DFT results

Calculations on InGaTe3 [Cmc21] with PET-OMAD-S+D3(BJ) (machine-learned potential) yield a formation energy of -0.2 eV atom⁻¹. With DFT-r2SCAN, we obtain for CuAu [#191] a cell volume per atom of 16 Å³/atom. Experiment gives CuAu (P4/mmm) a volume of 14.39 Å³/atom (diffraction). Calculations on Sc2ZrN3 [#71] (-1.5% uniaxial strain along [010], other dimensions held) with HSE12s yield a lowest zone-center optical phonon frequency (negative if imaginary) of 226.5 cm^-1. Calculations on MgCdZnO3 [#156] (at 5 GPa) with DFT-PBEsol yield a cell volume per atom of 13 Å³/atom. Calculations on Cd2BaP2 [#139] with PET-OMAD-S (machine-learned potential) yield a formation energy of -0.5 eV atom⁻¹. Calculations on Mg3Cu2ZnSi2 [P3m1] with DFT-HSE06 yield a cell volume per atom of 17 Å³/atom. Calculations on ZrTe2 [R-3m] with rVV10 yield a lowest zone-center optical phonon frequency (negative if imaginary) of 94.56 cm^-1. Calculations on kotulskite (PdTe) [#194] (+2.4% biaxial strain in the (10-10) plane) with sX-LDA yield a calculated bandgap of 0.0 eV. When unstrained PdTe (NiAs type, P63/mmc) is measured, the band gap is 0 eV (a metal, no gap). With GFN1-xTB (tight binding), we obtain for GeSn2 [#156] (+4.5% uniaxial strain along [0001]) a cell volume per atom of 31 Å³/atom. With DFT-PBEsol, we obtain for Pt4AlGa3Ge4 [#215] (-1% uniaxial strain along [001]) (remark: without LO-TO splitting) a highest optical phonon frequency at Γ of 280 cm^-1. Calculations on NiB [Pnma] with DFT-HSE06 yield a cell volume per atom of 8 Å³/atom. Experiment gives NiB (Cmcm) a volume of 8.02 Å³/atom (diffraction). Calculations on InHf2Ti [#123] with PET-MAD-S 1.6 (machine-learned potential) yield a G_H of 47.36 GPa, an aggregate Young's modulus Y (VRH) of 121.6 GPa, an elastic constant C11 of 171.5 GPa, an elastic constant C12 of 31.66 GPa, an elastic constant C13 of 74.09 GPa and an elastic constant C33 of 139.6 GPa. Calculations on Na2Sn2O5 [#12] with DFT-r2SCAN yield a cell volume per atom of 16 Å³/atom. Calculations on Al3InSe4 [Pm-3m] (+1.6% uniaxial strain along [110], other dimensions held) with DFT-HSE06 yield a mean density of states in a window of roughly ±0.2 eV centred on E_F of 0.356 states/eV per atom, a strain energy E_s of 1.501 meV atom⁻¹ and a uniaxial stress (+ tensile, − compressive) of 1.499 GPa. Calculations on Zn2InNO2 [#36] with DFT-PBEsol yield a G_H of 42.63 GPa, an aggregate Young's modulus Y (VRH) of 115.8 GPa, a Poisson's ratio (Voigt–Reuss–Hill average) of 0.358, a polycrystalline longitudinal elastic wave velocity v_l of 5.571 km/s and a polycrystalline shear wave velocity of 2.619 km/s. Calculations on K3ScCl6 [R-3] (+2.4% uniaxial strain along [0001]) with DFT-r2SCAN (remark: without LO-TO splitting) yield a highest optical phonon frequency at Γ of 284 cm^-1. Calculations on Cu2MnZrSe4 [Fmm2] with DFT-PBEsol yield a net magnetization of 0.0 μB/atom. With DFT-HSE06, we obtain for RbICl2 [P63/mmc] (on the lattice of KICl2) a mean nearest-neighbour distance of 2.705 Å and a mean distance between the rubidium site and the 6 closest atoms of 3.214 Å. Calculations on AuZnIn2 [#194] with DFT-r2SCAN yield a cell volume per atom of 22 Å³/atom. Calculations on Ta5NbC2N4 [#38] with DFT-r2SCAN yield a unit-cell edge length a of 5.850 Å, a cell length b of 9.048 Å, a c of 5.274 Å, a ρ of 12.82 g/cm^3 and a mean nearest-neighbour distance of 2.088 Å. With SCAN+rVV10, we obtain for Y3CuAl5 [P-62m] a calculated bandgap of 0.0 eV. With rVV10, we obtain for VZr2Se2S4 [#12] a cell volume per atom of 22 Å³/atom. With DFT (LDA), we obtain for SnSTe [#12] (-1.6% biaxial strain in the (100) plane) a cell volume per atom of 27 Å³/atom. With vdW-DF2, we obtain for MnCr2Se4 [#2] a net magnetization of 0.0 μB/atom.